formula; space group; case; theory; result; experiment
HfZr3S3Se5; Cm; -; HSE06+D3; "a 25.78 angstrom; length of lattice vector b 3.724 angstrom; length of lattice vector c 6.436 angstrom; crystallographic density Dx 5.229 g/cm³; average nearest-neighbor distance 2.597 angstrom; angle between the a and c axes of the conventional cell 104.2 °"; -
tetragonal TaRu; -; uniaxial strain ε = +0.75% along [001]; DFT-r2SCAN; "a 3.040 angstrom; length of lattice vector c 3.422 angstrom; crystallographic density Dx 14.80 g/cm³; average nearest-neighbor distance 2.748 angstrom; shortest Ta–X distance (X in the first shell) 2.748 angstrom; maximum distance from Ta to its first-shell neighbors 3.422 angstrom"; "unstrained TaRu (L1_0, P4/mmm): density = 14.83 g/cm³; unstrained TaRu (P4/mmm): a = 3.053, c = 3.389 Å (diffraction)"
Sc-Co-Ni compound Sc6CoNi; Pmmm; uniaxial strain ε = +2.4% along [010]; DFT-PBEsol; "a 3.134 angstrom; length of lattice vector b 6.470 angstrom; length of lattice vector c 7.722 angstrom; crystallographic density Dx 4.109 g/cm³; average nearest-neighbor distance 2.795 angstrom; shortest Sc–X distance (X in the first shell) 2.677 angstrom"; -
Ni-Co-Cu-Bi compound Ni5CoCu4Bi2; Cm; -; DFT-PBEsol; "a 13.47 angstrom; length of lattice vector b 3.753 angstrom; length of lattice vector c 7.171 angstrom; crystallographic density Dx 10.82 g/cm³; average nearest-neighbor distance 2.458 angstrom; angle between the a and c axes of the conventional cell 119.8 °"; -